First-principles data

In the lab, unstrained ZnO (P63mc) shows a volume of 11.90 Å³/atom (293 K, diffraction). When ZnO (zinc oxide) (-2.25% biaxial strain in the (0001) plane) is calculated with PET-MAD-S 1.6 (machine-learned potential), the cell volume per atom is 12 Å³ per atom.
As measured, Ca2Ge (P63mc) has a volume of 31.39 Å³/atom (diffraction). When cubic dicalcium germanide is calculated with PBEsol, the cell volume per atom is 30 Å³ per atom.
In experiments on GeTe (Fm-3m) at ambient pressure, the volume is 27.27 Å³/atom (diffraction). We ran PBEsol on alpha-GeTe (R3m) (at 1.5 GPa) and found that its cell volume per atom is 25 Å³ per atom.
Experiment gives unstrained SiC (F-43m) a volume of 10.35 Å³/atom (diffraction). When 3C-silicon carbide (F-43m, cubic) (-1.2% biaxial strain in the (001) plane) is calculated with MEAM (force field), the cell volume per atom is 10 Å³ per atom.
When Cs2TeI6 (Fm-3m) (at 0.5 GPa) is calculated with LDA, the cell volume per atom is 40 Å³ per atom.
Measurements on ZrN (Fm-3m) find a volume of 11.99 Å³/atom (diffraction). When B1 zirconium nitride is calculated with LDA, the cell volume per atom is 12 Å³ per atom.
When O3-NaTiO<sub>2</sub> (R-3m, rhombohedral) is calculated with PBE, the cell volume per atom is 11 Å³ per atom.
When rock-salt tin monophosphide (Fm-3m, cubic) is calculated with PBE+rVV10L, the cell volume per atom is 22 Å³ per atom.
Measurements on ScCu (Pm-3m) find a volume of 17.26 Å³/atom (diffraction). We ran AM05 on B2 ScCu (Pm-3m, cubic) and found that its cell volume per atom is 16 Å³ per atom.
As measured, BN (F-43m) at ambient pressure has a volume of 5.91 Å³/atom (diffraction). When BN (F-43m) (at 8 GPa) is calculated with PW91, the cell volume per atom is 6 Å³ per atom.
When Ti<sub>2</sub>NbCN<sub>2</sub> (I4/mmm, tetragonal) is calculated with optB86b-vdW, the cell volume per atom is 10 Å³ per atom.
In the lab, CaO (Fm-3m) at ambient pressure shows a volume of 13.92 Å³/atom (300 K, diffraction). We ran PBEsol on rock-salt CaO (Fm-3m) (at 8 GPa) and found that its cell volume per atom is 13 Å³ per atom.
Measurements on unstrained Mg (P63/mmc) find a volume of 23.79 Å³/atom (diffraction). We ran PBEsol on hcp magnesium (P6<sub>3</sub>/mmc, hexagonal) (+1% biaxial strain in the (0001) plane) and found that its cell volume per atom is 23 Å³ per atom.
Experiment gives unstrained LuS (Fm-3m) a volume of 18.85 Å³/atom (diffraction). We ran r²SCAN on rock-salt lutetium monosulfide (-0.75% biaxial strain in the (001) plane) and found that its cell volume per atom is 19 Å³ per atom.
When SrSb (P-62m) is calculated with PBEsol, the cell volume per atom is 36 Å³ per atom.
Measurements on CuAl (C2/m) find a volume of 14.03 Å³/atom (diffraction). When CuAl (P-6m2, hexagonal) is calculated with PBE, the cell volume per atom is 14 Å³ per atom.
When YAl<sub>2</sub> (yttrium dialuminide) (Fd-3m, cubic) is calculated with WC, the cell volume per atom is 20 Å³ per atom.
Experiment gives TiAl2 (Cmmm) a volume of 16.09 Å³/atom (diffraction). We ran EAM (force field) on TiAl2 (I4/mmm) and found that its cell volume per atom is 17 Å³ per atom.
We ran PBEsol on Ga<sub>2</sub>AlN<sub>3</sub> (I-4m2, tetragonal) and found that its cell volume per atom is 11 Å³ per atom.
Experimentally, HfSiO4 (I41/amd) has a volume of 10.73 Å³/atom (diffraction). We ran PET-OMAD-S (machine-learned potential) on scheelite-type HfSiO4 (I41/a) and found that its cell volume per atom is 10 Å³ per atom.
When B2 PtAl (Pm-3m) is calculated with LDA, the cell volume per atom is 14 Å³ per atom.
We ran MACE-MPA-0 (machine-learned potential) on LaIn<sub>3</sub> (Pm-3m, cubic) and found that its cell volume per atom is 28 Å³ per atom.
In the lab, BaFBr (P4/nmm) shows a volume of 25.20 Å³/atom (diffraction). We ran PET-OMAD-S (machine-learned potential) on matlockite-type BaFBr and found that its cell volume per atom is 25 Å³ per atom.
When Li<sub>2</sub>CaPbO<sub>4</sub> (I-42m, tetragonal) is calculated with RPBE, the cell volume per atom is 14 Å³ per atom.
We ran PBEsol on TiAl (titanium aluminide) (P4/nmm, tetragonal) (2 + 2 superlattice) and found that its cell volume per atom is 16 Å³ per atom.
We ran PBEsol on HfAu2Ga (Fm-3m) and found that its cell volume per atom is 17 Å³ per atom.
As measured, LiNbO3 (R3c) at ambient pressure has a volume of 10.62 Å³/atom (293 K, diffraction). When ferroelectric lithium niobate (at 8 GPa) is calculated with PBEsol, the cell volume per atom is 10 Å³ per atom.
In the lab, TiN (Fm-3m) shows a volume of 9.51 Å³/atom (diffraction). We ran LDA on rock-salt TiN (Fm-3m) and found that its cell volume per atom is 9 Å³ per atom.
When InW<sub>3</sub> (Fm-3m, cubic) is calculated with PET-MAD-S 1.6 (machine-learned potential), the cell volume per atom is 17 Å³ per atom.
Experimentally, Nb3Sn (Pm-3n) has a volume of 18.33 Å³/atom (diffraction). We ran PBE on A15 Nb3Sn (Pm-3n) and found that its cell volume per atom is 19 Å³ per atom.
When AlBPSb (P3m1, trigonal) (at 9 GPa) is calculated with r²SCAN, the cell volume per atom is 18 Å³ per atom.
In experiments on CaSi2 (P-3m1), the volume is 22.25 Å³/atom (diffraction). We ran optB88-vdW on CaSi<sub>2</sub> (calcium disilicide) (I4/mmm, tetragonal) and found that its cell volume per atom is 24 Å³ per atom.